DFT results

Experiment gives TiO2 (P42/mnm) an ionisation energy of 7.36 eV (single crystal, (001) face, photoelectron spectroscopy). LDA gives the (001) surface of TiO2(B) (C2/m) (6.3 Å film) an ionization potential of 7.24 eV.
r2SCAN+rVV10 predicts that a 2D form of ordered FeS<sub>0.5</sub>Se<sub>0.5</sub> (P2<sub>1</sub>/m) (1 monolayer) (remark: doubtful) has a work function of 4.74 eV.
PBE+D3(BJ) predicts that ordered Sb<sub>2</sub>Se<sub>1.5</sub>Te<sub>1.5</sub> (Pm) has an a-axis lattice constant of 7.192 Å, a unit-cell edge length b of 4.149 Å, a c of 9.984 Å, a theoretical density of 6.350 g/cm3, a mean nearest-neighbour distance of 2.881 Å and a lattice angle β of the conventional cell of 103.7 degrees.
GGA-PBEsol gives IrRh<sub>2</sub> (P-3m1) ((0001) biaxial strain ε = -1.6% (a {111} plane of the underlying cubic structure)) a D(E) averaged from about 0.4 eV below to about 0.4 eV above E<sub>F</sub> of 1.188 states/eV per atom.
Experiment gives SiO2 (quartz, P3121) a mean surface energy of 0.78 J/m² (powder). LAK predicts that the alpha-quartz SiO<sub>2</sub> (0001) surface (10.9-Å-thick slab) (remark: doubtful: it includes the strain energy of another functional's geometry) has a surface energy σ of 2.61 J m⁻².
GGA-PBE gives the ordered Sn<sub>0.5</sub>Ge<sub>0.5</sub>O<sub>2</sub> (100) surface (Cmmm) (9.8-Å-thick slab) a surface energy σ of 1.02 J m⁻².
In the lab, Al3Co (phase not stated) shows a formation enthalpy of -36.4 kcal/mol (298 K). optB88-vdW predicts that Al<sub>3</sub>Co (Pm-3m) has an enthalpy of formation of -0.23 eV per atom.
PET-OMat-S (machine-learned potential) gives Zr<sub>Se</sub><sup>0</sup> (site 4 of 5) in a sheet of Hf<sub>2</sub>ZrSe<sub>5</sub>Te (27-site supercell, all Δμ = 0 relative to the elemental phases) an E<sub>form</sub> of 4.37 eV.
GGA-PBEsol predicts that Cs<sub>2</sub>SiAsP (Ima2) has an a-axis lattice constant of 6.283 Å, a unit-cell edge length b of 14.26 Å and a c of 7.485 Å.
r2SCAN+D3(BJ) gives a 2D form of In<sub>4</sub>Te<sub>2</sub>SeS (Cm) (1 monolayer) a m<sub>e</sub>* of 0.22 m_0.
PW91 gives the BaHg (110) surface (Pm-3m) (8.7-Å-thick slab) a D(E) averaged from about 0.2 eV below to about 0.2 eV above E<sub>F</sub> of 0.888 states/eV per atom.
PBE+D3(BJ) predicts that Te<sub>I</sub> in SbSeI (Pnma) (Te doping level: 25%) has an a-axis lattice constant of 8.587 Å, a unit-cell edge length b of 4.012 Å, a c of 10.46 Å, an average distance from the dopant site to its 2 nearest neighbors of 2.953 Å and a lattice volume change on a per-atom basis of -2.188 %.
vdW-DF-cx predicts that ordered NbBr<sub>1.5</sub>Cl<sub>2.5</sub> (P1) has a NbCl<sub>4</sub>–NbBr<sub>4</sub> mixing energy (C2/m endmembers as reference) of 10.97 meV/atom.
PBE+D3(BJ) gives a neutral Hf interstitial in HfZrS4 (P-3m1) (36-atom cell) a largest displacement of a host atom of 0.124 Å.
Measurements on LaFeO3 (orthorhombic perovskite, Pnma) find an ordered moment of 4.6 μB (for Fe). r²SCAN predicts that LaFeO<sub>3</sub> (R-3c) has a D(E) averaged from about 0.4 eV below to about 0.4 eV above E<sub>F</sub> of 0.333 states/eV per atom, a spin polarization near the Fermi level of -39.91 % and a largest atomic spin magnetic moment of 3.542 μ_B.
r²SCAN gives Re<sub>3</sub>MoO<sub>12</sub> (P4/mmm) a D(E) averaged from about 0.4 eV below to about 0.4 eV above E<sub>F</sub> of 0.202 states/eV per atom.
r²SCAN gives a (001)-oriented film of NiS (film thickness ~14 Å) a calculated bandgap of 0.00 eV.
GGA-PBE gives the Ga<sub>2</sub>AsBi (11-20) surface (R3m) (10.5-Å-thick slab) (remark: doubtful: it includes the strain energy of another functional's geometry) a surface energy σ of 0.30 J m⁻².
GGA-PBEsol gives WIr3O8 (Cmmm) a D(E) averaged from about 0.4 eV below to about 0.4 eV above E<sub>F</sub> of 0.439 states/eV per atom.
When BaS (Fm-3m) is measured, a = 6.37 Å (face-centered cubic) and the density is 4.25 g/cm³ (given as specific gravity). GGA-PBEsol gives rock-salt BaS an a-axis lattice constant of 6.362 Å, a theoretical density of 4.369 g/cm3, a mean nearest-neighbour distance of 3.181 Å and a min. internuclear distance of 3.181 Å.
PET-MAD-S 1.6 (machine-learned potential) gives Al5As3Sb2 (Cm) a mean atomic volume of 25.4 Å³ per atom.
GGA-PBEsol predicts that the rutile WO<sub>2</sub> (001) surface (4.1-Å-thick slab) has a calculated bandgap of 0.00 eV.
PBE+U gives In<sub>2</sub>MnFeO<sub>6</sub> (P-6m2) (remark: not the ground state) a D(E) averaged from about 0.4 eV below to about 0.4 eV above E<sub>F</sub> of 0.068 states/eV per atom, a spin polarization near the Fermi level of -20.86 % and a largest atomic spin magnetic moment of 4.121 μ_B.
GGA-PBE gives the (010) surface of γ-CsPbI3 (Pnma) (9.8 Å film) a mean nearest-neighbour distance of 3.235 Å, a slab thickness between the outermost nuclei of 8.069 Å and a min. internuclear distance of 3.042 Å.
In the lab, BN (cubic, F-43m) shows an electron affinity of -0.3 eV. LDA predicts that a sheet of BN (P-6m2) (5 layers) has an E<sub>vac</sub> − E<sub>CBM</sub> of 1.94 eV.
PBE+D3 predicts that a neutral Li interstitial in Na2Te (Fm-3m) (24-atom cell) (remark: doubtful) has a net μ<sub>spin</sub> per cell of 0.185 μ_B and a largest atomic spin magnetic moment of 0.015 μ_B.
PBE+D3(BJ) predicts that a 2D form of 3R-WS<sub>2</sub> (R3m) (layer count 5) has a mean nearest-neighbour distance of 2.408 Å, a thickness excluding van der Waals radii of 27.37 Å and an avg. interlayer spacing of 6.055 Å.
LDA predicts that N<sub>O</sub> in romarchite (SnO) (doped with 6.25% nitrogen and biaxially strained by +1.2% in the (001) plane) has a D(E) averaged from about 0.4 eV below to about 0.4 eV above E<sub>F</sub> of 0.114 states/eV per atom.
r2SCAN+D3(BJ)-ATM predicts that Ti4O5 (I4/m) has a D(E) averaged from about 0.4 eV below to about 0.4 eV above E<sub>F</sub> of 0.428 states/eV per atom.
GGA-PBE gives TiNb<sub>2</sub>CN<sub>2</sub> (I4mm) a mean atomic volume of 10.6 Å³ per atom.
GGA-PBEsol predicts that the ordered Ga<sub>0.75</sub>Al<sub>0.25</sub>N (11-20) surface (P3m1) (4.7-Å-thick slab) has a surface energy σ of 2.09 J m⁻².
r²SCAN gives a neutral O vacancy (5-fold site) in MgTiO3 (C2/m) (30-atom cell) an average outward displacement of the defect's nearest neighbors of 0.059 Å and a largest displacement of a host atom of 0.078 Å.